Simulation summary

formula, symmetry, case, theory, remark, result, experiment
W2Si, P-31m, -2% biaxial strain in the (0001) plane, r²SCAN, -, reflectance at 589 nm 49.68 %; refractive index at 589 nm 4.476; extinction coefficient at 589 nm 2.365; refractive index at 193 nm 1.620; extinction coefficient at 193 nm 2.614, -
GeTeF6, R-3, -, PBEsol, -, theoretical band gap 1.39 eV, -
C7H5ClO2, P21, -, MS-PBEl, -, theoretical smallest direct gap 2.575 eV, -
Al2OsB2, P4/mbm, -, PBEsol, -, density of states within about 0.2 eV of the Fermi level 0.249 states/eV per atom; shear modulus (Hill average) 130.5 GPa; Young's modulus (Hill average) 330.6 GPa; elastic constant C11 551.0 GPa; elastic constant C12 120.2 GPa; elastic constant C13 99.52 GPa, -
MnTiTe4, P-3m1, +3% biaxial strain in the (0001) plane, PBEsol+DMFT, -, largest lasting moment of a d shell in the paramagnet 3.062 μB; largest instantaneous moment of a d shell 3.298 μB, -
MnRu3Ga4, P4/mmm, -, HSE06, doubtful, lowest optical phonon at the zone centre (negative if imaginary) -40.95 cm⁻¹, -
Cd6S2Se3Te, Pm, -0.8% uniaxial strain along [001], HSE06@PBE, -, theoretical band gap 1.11 eV, -
Zn3Zr2Hf, I4/mmm, I4/mmm order with 56% unlike pairs, r²SCAN, -, formation energy -0.30 eV per atom, -
ordered FeSn1.25Si0.75, C2, -, r²SCAN, "doubtful: the average over energy may be far from the value at the Fermi level itself, and can even change the other way", density of states within about 0.4 eV of the Fermi level 0.275 states/eV per atom, -
Ag2MgSiTeSe3, Cm, -, PET-OMat-S (machine-learned potential), -, lowest optical phonon at the zone centre (negative if imaginary) 32.89 cm⁻¹, -
CoTaGe2, P4/nmm, -, r²SCAN, -, density 11.00 g/cm³; mean distance to the nearest neighbour 2.500 Å; lattice constant a 3.688 Å; lattice constant c 8.551 Å; mean distance from the Ta site to its 12 nearest neighbours 2.790 Å, -
MoTa2Ti, Fm-3m, -, EAM (force field), -, bulk modulus 173 GPa, -
ε-triiron carbide, -, "-2.25% biaxial strain in the (0001) plane, other dimensions held", SCAN, -, net magnetic moment 1.60 μB per atom, "unstrained Fe3C (cementite, Pnma): saturation moment per atom = 1.2 μB (291 K, average per Fe atom at 18 C)"
Ir2CoPdSi2, P3m1, -3% biaxial strain in the (0001) plane, r²SCAN, -, "density of states within about 0.4 eV of the Fermi level 0.508 states/eV per atom; spin polarisation near the Fermi level -31.70 %; largest spin moment on one atom 1.759 μB; energy relative to the unstrained cell 26.55 meV/atom; mean in-plane stress, positive in tension -9.988 GPa", -
CdBa2N2, I4/mmm, -, r²SCAN, -, density 5.717 g/cm³; mean distance to the nearest neighbour 2.278 Å; lattice constant a 4.181 Å; lattice constant c 13.79 Å; mean distance from the Cd site to its 2 nearest neighbours 2.057 Å, -
Sb2RuFeO6, Cm, -, r²SCAN, -, density 6.168 g/cm³; mean distance to the nearest neighbour 1.985 Å; lattice constant a 5.805 Å; lattice constant b 5.684 Å; lattice constant c 8.106 Å; β of the conventional cell 91.78 °, -
fcc elemental chromium, -, -, PBEsol+DMFT, -, largest lasting moment of a d shell in the paramagnet 0.420 μB; largest instantaneous moment of a d shell 2.045 μB; mass enhancement of the quasiparticles 1.413, -
In3Nb5, Cmmm, -, PBEsol, -, lowest optical phonon at the zone centre (negative if imaginary) 104.6 cm⁻¹, -
BiCa5PO2, Cm, -, MACE-MPA-0 (machine-learned potential), -, bulk modulus 48 GPa, -
HfCs2Br5I, I4mm, "+2% biaxial strain in the (110) plane, other dimensions held", r²SCAN, -, "hole mass (harmonic mean over directions) 1.058 m_e; energy relative to the unstrained cell 1.795 meV/atom; mean in-plane stress, positive in tension 0.416 GPa", -
Cu2YMnSe4, I-42m, -, r²SCAN, -, theoretical band gap 0.00 eV, -
TaZrSTe3, P3m1, -, r2SCAN+D3(BJ), -, lattice constant a 3.733 Å; lattice constant c 13.23 Å; density 7.144 g/cm³; mean distance to the nearest neighbour 2.740 Å; shortest distance from Te to its first shell of neighbours 2.820 Å; longest distance from Te to its first shell of neighbours 2.863 Å, -
Sc3Ir2Hg3, P-62m, -, LDA (VWN), -, density of states within about 0.2 eV of the Fermi level 0.680 states/eV per atom, -
SnCaSb2O8, C2/m, -, r²SCAN, -, mean distance from the Sb site to its 4 nearest neighbours 1.983 Å, -
ordered In0.75Ga0.25Te, -, two-dimensional (2D) nanosheet, PBEsol, doubtful, electron affinity 4.04 eV, -
Co2VTa3, Fmm2, -, HISS, -, density of states within about 0.2 eV of the Fermi level 0.491 states/eV per atom, -
auric chloride (AuCl3), P21/c, +1% biaxial strain in the (001) plane, rev-vdW-DF2, -, volume 26.1 Å³ per atom, unstrained AuCl3 (P21/c): volume = 26.81 Å³/atom (diffraction)
MnFePt2Ni4, P-4m2, -, PET-OMat-S (machine-learned potential), -, volume 12.4 Å³ per atom, -
RbZn2Cl5, C2, -, SOGGA, -, volume 27.2 Å³ per atom, -
SnCoSc2, P4/mmm, -, MACE-MPA-0 (machine-learned potential), -, lowest optical phonon at the zone centre (negative if imaginary) 86.33 cm⁻¹, -
In3NaSb2Te2, P-4m2, -, r²SCAN, -, theoretical smallest direct gap 0.471 eV, -
Ca6Eu, R-3, -, PBEsol, -, net magnetic moment 1.07 μB per atom, -